Calculated properties

Q: What does PBE give for Ni2Au2In3Sn3 in P3m1, trigonal (biaxially strained by +1.6% in the (10-10) plane, cell otherwise fixed)?
A: The density of states within about 0.2 eV of the Fermi energy is 0.351 states/eV per atom.

Q: What does PBE give for NaMn7O7F in P3m1, trigonal (uniaxial strain ∥ [0001]: -0.8%) (remark: not the ground state)?
A: The V/N is 14.1 Å³ per atom.

Task: estimate the PET-OMat-S (machine-learned potential) result for Zn2AsBr in R3m, rhombohedral (shear strain of +0.75% between the [0001] and [1-100] directions) (remark: doubtful: it relaxed to a cell whose proportions differ from the given one's by over 8%; without LO-TO splitting).
Answer: top zone-centre optical mode 255 cm⁻¹

Q: What does CHGNet 0.3.0 (machine-learned potential) give for Ba2NdSbO6 in R-3, rhombohedral (uniaxial strain ∥ [0001]: -1.2%)?
A: The strain energy is 0.814 meV/atom and the uniaxial stress σ (positive in tension) is -1.352 GPa.

Task: estimate the r²SCAN+rVV10 result for GeBi3SbS7 in P3m1, trigonal.
Answer: calculated energy band gap 0.73 eV

Task: estimate the revPBE result for niobium-three-tin (Nb3Sn) in Pm-3m, cubic.
Answer: enthalpy of formation -0.07 eV per atom
Measurements on NbSn0.3333 (alloy, Pm-3n) find a formation enthalpy of -0.1678 eV/atom (298 K, Knudsen effusion mass spectrometry at high temperature).

Q: What does LDA give for NaGaOTe in R3m, rhombohedral (under an applied pressure of 2 GPa)?
A: The density of states within about 0.2 eV of the Fermi energy is 0.590 states/eV per atom.

Task: estimate the PBEsol result for VIrSi2 in Pmc21 (-2% biaxial strain in the (001) plane).
Answer: density of states within about 0.2 eV of the Fermi energy 0.545 states/eV per atom, strain energy 9.266 meV/atom and average in-plane stress (tensile positive) -5.383 GPa

Q: What does PBEsol give for monoclinic aluminum orthoniobate in C2/m, monoclinic (remark: doubtful)?
A: The electron band mass is 1.30 m₀.

Q: What does SevenNet-l3i5 (machine-learned potential) give for Cr2MoN3 in P-62m, hexagonal (P-62m ordered phase, 42% dissimilar pairs)?
A: The V/N is 8.9 Å³ per atom.

Q: What does PBEsol give for BaSrHfSnO6 in P42/mmc (-4.5% biaxial strain in the (001) plane)?
A: The strain perpendicular to the (001) plane is 2.732 %.

Q: What does PBE give for beta-copper monochloride (uniaxial strain ∥ [1-100]: -2%)?
A: The calculated smallest direct gap is 0.549 eV.
Measurements on unstrained CuCl (F-43m) find a band gap of 3.4 eV (direct).

Q: What does MACE-MPA-0 (machine-learned potential) give for BST 50/50 (BaSrTi2O6) in Imm2, orthorhombic (+1.2% isotropic strain within the (010) plane)?
A: The V/N is 13.1 Å³ per atom.

Task: estimate the PBEsol result for orthorhombic potassium metaniobate.
Answer: lattice parameter a 3.963 Å, b 5.681 Å, c 5.698 Å, ρ 4.660 g/cm3 and mean nearest-neighbour distance 2.078 Å
When it is measured, a = 4.007 Å (perovskite, on the paper's own axes) and the density is 4.59 g/cm³ (298 K).

Q: What does PET-OMAD-S (machine-learned potential) give for ZrSnO4 in P-4m2, tetragonal (remark: doubtful: the cell is unstable against strain in DFT)?
A: The elastic modulus C11 is 293.5 GPa, the elastic modulus C12 is 233.7 GPa, the elastic modulus C13 is 72.95 GPa, the elastic modulus C33 is 237.5 GPa and the elastic modulus C44 is -880.8 GPa.

Task: estimate the PW91 result for α-cristobalite-like carbon dioxide.
Answer: calculated energy band gap 6.67 eV

Task: estimate the HSE06@PBE result for CdZnSeTe in P3m1, trigonal (uniaxial strain ∥ [11-20]: +1.6%).
Answer: calculated energy band gap 1.51 eV

Q: What does MACE-MPA-0 (machine-learned potential) give for Na4PbO3 in Cc, monoclinic?
A: The bulk modulus K is 26 GPa.

Q: What does MACE-MPA-0 (machine-learned potential) give for Pb3Si5 in Amm2?
A: The minimum optical phonon frequency ω_min at the Γ point (imaginary modes negative) is 17.72 cm⁻¹.

Q: What does LAK give for dimanganese phosphide (Mn2P) in P-62m, hexagonal (ISPIN = 1) (remark: doubtful: it includes the strain energy of another functional's geometry)?
A: The energy difference ΔE with respect to the ferromagnetically initialised state is 868.2 meV per Mn atom.

Q: What does mBJ give for Sr2HfTiO6 in Fm-3m, cubic?
A: The electron band mass is 0.94 m₀.

Q: What does LDA give for a two-dimensional structure of germanium(II) selenide (GeSe)?
A: The E_vac − E_VBM is 4.41 eV.

Task: estimate the GLLB-SC result for Ga4Al2P3Sb3 in P-4m2, tetragonal.
Answer: electron band mass 0.09 m₀

Task: estimate the HSE06@PBE result for GaN5O14 in I-4 (at 3 GPa).
Answer: calculated energy band gap 4.19 eV